Simulation summary

Q: What does DFT-r2SCAN give for SrRuRhSi2 [I-4m2]?
A: The volume is 18.1 Å³ per atom.

Q: What does DFT-r2SCAN give for MgAu3Sn [Pmmn]?
A: The volume is 20.0 Å³ per atom.

Q: What does DFT-r2SCAN give for RbBiCr4O14 [P21/c]?
A: The volume is 15.7 Å³ per atom.
When it is measured, the volume is 15.68 Å³/atom (diffraction).

Q: What does DFT-r2SCAN give for hexagonal YPdAl [P-62m]?
A: The volume is 19.9 Å³ per atom.

Task: estimate the r2SCAN+U result for Na2MnFe2(PO4)3 [C2/c].
Answer: volume 11.1 Å³ per atom

Q: What does DFT-r2SCAN give for Ta2NbRh [Ama2]?
A: The volume is 17.0 Å³ per atom.

Q: What does DFT-r2SCAN give for SrAu2Al4 [Pnma]?
A: The volume is 20.0 Å³ per atom.

Q: What does r2SCAN+U give for Cs2TlUCl6 [Pmmn]?
A: The volume is 39.8 Å³ per atom.

Q: What does r2SCAN+rVV10 give for Li2AgBr3 [Imm2]?
A: The volume is 25.9 Å³ per atom.

Task: estimate the DFT-r2SCAN result for FeCo7 [Cmmm].
Answer: volume 10.9 Å³ per atom

Task: estimate the DFT-r2SCAN result for CoIn6Sn2 [P-62m].
Answer: volume 23.9 Å³ per atom

Q: What does r2SCAN+U give for CrSnMoO6 [P42nm]?
A: The volume is 11.1 Å³ per atom.